Calculated properties

Q: What does rev-vdW-DF2 give for LiO2I (Cmcm) (remark: doubtful)?
A: The direction-averaged hole mass mh (harmonic mean) is 1.742 m_e.

Q: What does DFT (PBEsol) give for monoclinic silicon(IV) oxide (P21) (remark: doubtful)?
A: The direction-averaged hole mass mh (harmonic mean) is 2.370 m_e.

Task: estimate the BEEF-vdW result for tetragonal caesium lead bromide (+2.4% biaxial strain in the (001) plane, other dimensions held).
Answer: direction-averaged hole mass mh (harmonic mean) 0.253 m_e
Measurements on unstrained CsPbBr3 (Pnma) find a hole mass of 0.24 m_e (single crystal, angle-resolved photoelectron spectroscopy).

Q: What does r2SCAN+D3(BJ)-ATM give for tetragonal Sr4ZnCdSi4O2S12 (P-4) (+2% uniaxial strain along [100])?
A: The direction-averaged hole mass mh (harmonic mean) is 1.321 m_e, the strain energy per atom is 1.871 meV atom⁻¹ and the axial stress under uniaxial loading (tensile positive) is 1.331 GPa.

Q: What does GLLB-SC give for orthorhombic sodium metatantalate (Pnma) (at 3 GPa)?
A: The direction-averaged hole mass mh (harmonic mean) is 2.457 m_e.

Q: What does DFT (PBEsol) give for tetragonal MgCdBeSnS4 (I-4)?
A: The direction-averaged hole mass mh (harmonic mean) is 0.441 m_e.

Task: estimate the MS-PBEl result for orthorhombic In2GaN3 (Immm).
Answer: direction-averaged hole mass mh (harmonic mean) 0.650 m_e

Task: estimate the SG4 result for tetragonal GaAl4Sb2As3 (I-4m2).
Answer: direction-averaged hole mass mh (harmonic mean) 0.181 m_e, arithmetic mean of the Voigt and Reuss shear moduli 33.72 GPa, Hill-averaged Young's modulus 86.23 GPa, C11 118.0 GPa and C12 29.21 GPa

Q: What does DFT-LDA give for trigonal cadmium(II) telluride (P-3m1)?
A: The direction-averaged hole mass mh (harmonic mean) is 0.211 m_e, the arithmetic mean of the Voigt and Reuss shear moduli is 13.55 GPa, the Hill-averaged Young's modulus is 35.91 GPa, the C11 is 62.76 GPa and the C12 is 30.40 GPa.
In the lab, CdTe (F-43m) shows a shear modulus of 14.2 GPa and a Young's modulus of 38.1 GPa (literature aggregate value). In the lab, CdTe (zincblende, F-43m) shows a hole mass of 0.66 m_e (77 K).

Q: What does DFT-LDA give for Mg2Hg2S3Se (R3m)?
A: The direction-averaged hole mass mh (harmonic mean) is 0.143 m_e.

Task: estimate the DFT (PBEsol) result for monoclinic indium orthoniobate (P2/c) (+1% uniaxial strain along [010]) (remark: doubtful).
Answer: direction-averaged hole mass mh (harmonic mean) 1.979 m_e

Q: What does DFT-LDA give for monoclinic Cd5BeS5Se (Cm)?
A: The direction-averaged hole mass mh (harmonic mean) is 0.327 m_e.

Task: estimate the rVV10 result for C2H5O3Re (P21/c) (at 1.5 GPa) (remark: doubtful).
Answer: direction-averaged hole mass mh (harmonic mean) 5.798 m_e

Q: What does mBJ give for triclinic C2H8Cl2N4S2Zn (P-1) (remark: doubtful)?
A: The direction-averaged hole mass mh (harmonic mean) is 5.259 m_e.

Task: estimate the rev-vdW-DF2 result for HP1-silicon(IV) sulfide.
Answer: direction-averaged hole mass mh (harmonic mean) 1.413 m_e

Q: What does r2SCAN meta-GGA give for rhombohedral Rb3K2LiBi2 (R-3m) (remark: doubtful)?
A: The direction-averaged hole mass mh (harmonic mean) is 1.131 m_e.